DFT results

Calculations on AlIn2GaO6 (R3) (-4.5% biaxial strain in the (0001) plane) with r²SCAN yield a mean atomic volume of 10.3 Å^3/atom.

With DFT-LDA, we obtain for trigonal CaHg₂Bi₂ (P3̄m1) an electronic DOS in a window of about ±0.2 eV centered on the Fermi energy of 0.324 states/eV per atom.

Calculations on δ-HfN (under biaxial strain of -1.5% in the (001) plane) with SCAN yield an electronic DOS in a window of about ±0.2 eV centered on the Fermi energy of 0.282 states/eV per atom, a mean Fermi speed of 11.47 10⁵ m/s, an E(ε) − E(0) of 11.02 meV/atom and a mean in-plane stress (negative in compression) of -11.13 GPa.

Calculations on monoclinic Zr₄PdPt₃Si₄ (Pm) with GGA-PBE yield a calculated electronic band gap of 0.00 eV.

With HSE, we obtain for trigonal MgSnN₂ (P3m1) (pressure: 5 GPa) a calculated electronic band gap of 0.90 eV. When MgSnN2 (alloy, Fm-3m) at ambient pressure is measured, the band gap is 2.3 eV.

With r²SCAN+D3(BJ), we obtain for rhombohedral CdCl₂ (R3̄m) a total (electronic + ionic) dielectric constant of 6.4.

Calculations on zinc-blende GaAs (F-43m) (-1.5% biaxial strain in the (001) plane) with PBEsol0 yield a calculated smallest direct gap of 1.808 eV. Measurements on unstrained GaAs (F-43m) find a band gap of 1.43 eV (bulk).

Calculations on pyrochlore Y2Hf2O7 (Fd-3m) (+0.5% uniaxial strain along [110]) with GGA-PBE yield a ρ_calc of 7.400 g/cm3, a mean distance to the closest neighbouring atom of 2.127 Å, a minimum first-shell coordination distance d_min of Y of 2.272 Å, a largest Y–ligand distance in the first coordination shell of 2.529 Å and a mean strain normal to the load axis of -0.134 %.

Calculations on trigonal ScIn₂YN₄ (P3m1) (under biaxial strain of +3% in the (112̄0) plane) with GGA-PBEsol yield a mean atomic volume of 15.9 Å^3/atom.

With GGA-PBE, we obtain for monoclinic KYAg₈ (C2/m) (under biaxial strain of -4.5% in the (001) plane) (remark: doubtful) an E(ε) − E(0) of 8.938 meV/atom.

Calculations on rhombohedral AuGaSSe (R3m) with GGA-PBE yield a ρ_calc of 8.130 g/cm3, a mean distance to the closest neighbouring atom of 2.642 Å, an a-axis lattice constant of 3.779 Å, a cell parameter along the c axis of 18.71 Å and a mean Ga-site bond distance (CN = 6) of 2.635 Å.

With r²SCAN+D3(BJ)-ATM, we obtain for orthorhombic Zr₄GeO₁₀ (Immm) (remark: doubtful) a directionally averaged hole effective mass (harmonic mean) of 0.923 m_0.

Calculations on trigonal SrGaGeH (P3m1) with HSE06@PBE yield a calculated smallest direct gap of 0.830 eV.

With GGA-PBE, we obtain for rhombohedral ordered PbS₀.₅Se₀.₅ (R3̄m) (under uniaxial strain of +3% in the [0001] direction) a mean strain normal to the load axis of -0.965 %.

With EAM (force field), we obtain for Pd2CoNi (P-6m2) a G_H of 49.94 GPa, a polycrystalline Young's modulus (Hill) of 136.0 GPa, a C11 of 253.0 GPa, a C12 of 149.3 GPa, a C13 of 107.5 GPa and a C33 of 243.5 GPa.

With PET-MAD-S 1.6 (machine-learned potential), we obtain for rhombohedral YAlN₂ (R3̄m) a C44 of 115.6 GPa.

With WC, we obtain for defect chalcopyrite CdGa2Te4 (I-4) a mean atomic volume of 31.2 Å^3/atom. When it is measured, the volume is 31.32 Å³/atom (diffraction).

Calculations on cubic ordered GaP₀.₂₅Sb₀.₇₅ (P4̄3m) with GGA-PBEsol yield a mean atomic volume of 26.2 Å^3/atom.

Calculations on orthorhombic ordered Pd₂Ge₀.₅Si₀.₅ (Pmmn) (pressure: 2 GPa) with GGA-PBE yield an electronic DOS in a window of about ±0.4 eV centered on the Fermi energy of 0.464 states/eV per atom.

Calculations on MgS (F-43m) with DFT-LDA yield a calculated smallest direct gap of 3.343 eV.

Calculations on tetragonal Sr₂TiNbO₆ (P4/mmm) with TPSS yield an electronic DOS in a window of about ±0.2 eV centered on the Fermi energy of 0.195 states/eV per atom.

With HSE06@PBE, we obtain for monoclinic ordered Sn₀.₅Ge₁.₅SiN₄ (Pm) (under biaxial strain of +1% in the (001) plane) a calculated smallest direct gap of 3.558 eV.

With MACE-MPA-0 (machine-learned potential), we obtain for anti-NiAs-type NbN (relaxed from P63/mmc polymorph 2) a formation enthalpy of -1.11 eV/atom. Experimentally, NbN (phase not stated) has a formation enthalpy of -56.2 kcal/mol (298 K).

With HSE, we obtain for a freestanding sheet of SnSe (remark: doubtful) a CBM depth below vacuum of 3.79 eV.

Calculations on tetragonal Fe₂NiNO (I4mm) (under biaxial strain of -1.6% in the (100) plane) with SevenNet-0 (machine-learned potential) yield a mean atomic volume of 9.5 Å^3/atom.

With TPSS, we obtain for WN (P63mc) an electronic DOS in a window of about ±0.2 eV centered on the Fermi energy of 0.711 states/eV per atom and a mean Fermi speed of 3.464 10⁵ m/s.

Calculations on rhombohedral Ti₃V₂C₂N₃ (R3m) (under +5.4% shear between [0001] and [11̄00]) with r²SCAN yield an electronic DOS in a window of about ±0.2 eV centered on the Fermi energy of 0.433 states/eV per atom, an E(ε) − E(0) of 18.69 meV/atom and a shear component of the stress tensor of 11.92 GPa.

Calculations on PtCu3 (C2/m) with MACE-MPA-0 (machine-learned potential) yield a mean atomic volume of 13.1 Å^3/atom.

Calculations on tetragonal NbGe₂ (I4/mmm) with SevenNet-l3i5 (machine-learned potential) yield a C44 of 75.87 GPa.

Calculations on HfZrO4 (I41/a) (+2.4% uniaxial strain along [001]) with PET-OMat-S (machine-learned potential) yield an E(ε) − E(0) of 4.792 meV/atom and a tension-positive uniaxial stress of 5.322 GPa.

With revPBE+D3(BJ), we obtain for a freestanding sheet of ordered InGa₀.₅Al₀.₅Se₃ (under an in-plane biaxial strain of +6%) a calculated electronic band gap of 1.16 eV.

With r²SCAN, we obtain for monoclinic Na₄MnFe₃O₈ (P2/m) a net spin moment of 0.06 μ_B/atom.